r2SCAN+rVV10, from the optical spectrum run on NaInBi (P4/nmm) finished: Drude plasma energy ħω_p = 4.34 eV
r2SCAN run on GaGe6As (I-42m) finished: heat of formation = 0.0 eV/atom
vdW-DF-cx run on NbTc₂N₂ (R-3m) finished: D_calc = 9.67 g/cm³, energy relative to competing phases = 94 meV atom⁻¹, total density of states (TDOS) at EF = 0.39 per eV per atom
r2SCAN, for the best-conducting or the mean polarisation run on PtGaAl (F-43m) (remark: above a zero of ε1 at 2.95 eV that is too damped to count) finished: lowest plasmon excitation energy (polarization-averaged or polarized along the best-conducting direction) = 16.60 eV
HSE06 run on GdScS₃ (Pnma) finished: calculated smallest direct band-gap energy Eg,dir = 2.90 eV; vs measured: band gap = 2.1 eV (optical band gap)
an optimally tuned hybrid (PBE-based) run on CuAlSi₂As₄ (I-4) finished: tuned short-range exact-exchange admixture = 26.3 %, spread of the Wannier function used for tuning = 3.09 Å²
r2SCAN run on ScZr₄Os₅(501) slab (P4/m) finished: workfunction = 3.5 eV
r2SCAN with the coupling to phonons run on Ba₄IrPt (R-3m) finished: electronic specific heat coefficient γ calculated with r2SCAN = 9.05 mJ/(mol K²)